DFT results

crystal & symmetry & case & functional & remark & result & measured \\
\hline
LaFeO3 & P4mm & - & PBEsol+SOC & - & largest spin moment on one atom 3.576 μB; largest orbital moment on one atom, in size 0.030 μB & LaFeO3 (orthorhombic perovskite, Pnma): ordered moment 3.9 μB (for Fe) \\
FeIO$_{6}$Rb & P312 & at 10 GPa & AM05+U & - & largest spin moment on one atom 3.812 μB & - \\
LiO$_{6}$Pb$_{2}$Ru & R3 & - & r²SCAN & doubtful: two programs disagree under PBEsol & largest spin moment on one atom 1.422 μB & - \\
L12 Ni$_{3}$Pt & Pm$\bar{3}$m & +2.4% shear strain between [110] and [001] & r²SCAN & - & largest spin moment on one atom 0.852 μB & - \\
C$_{8}$H$_{5}$NiS$_{5}$ & P2$_{1}$ & at 6 GPa & HSE06+D3(BJ) & - & largest spin moment on one atom 0.501 μB & - \\
HfSe$_{6}$VZr & R3 & - & HSE06+D3(BJ) & - & largest spin moment on one atom 1.233 μB & - \\
CuF$_{4}$Sr & I4/mcm & - & r²SCAN & - & largest spin moment on one atom 0.753 μB & - \\
GeSeU & I4/mmm & +1% uniaxial strain along [001] & HISS & - & largest spin moment on one atom 2.313 μB & unstrained GeSeU (UGeTe type, I4/mmm): ordered moment 0.3 μB (for U) \\
AlF$_{6}$NiTl & P312 & +3.6% biaxial strain in the (0001) plane & HSE & - & largest spin moment on one atom 1.808 μB; energy relative to the unstrained cell 12.73 meV/atom; mean in-plane stress, positive in tension 3.858 GPa & - \\
C$_{10}$H$_{6}$Cl$_{2}$CuI$_{4}$N$_{2}$ & P$\bar{1}$ & - & r2SCAN+D3(BJ)-ATM & - & largest spin moment on one atom 0.577 μB & - \\
F$_{6}$InMnV & P312 & -2.4% uniaxial strain along [11-20] & rMS-RPBEl & - & largest spin moment on one atom 4.614 μB & - \\
I$_{4}$MgV & C2/m & spins parallel & LDA+U & - & largest spin moment on one atom 2.759 μB & - \\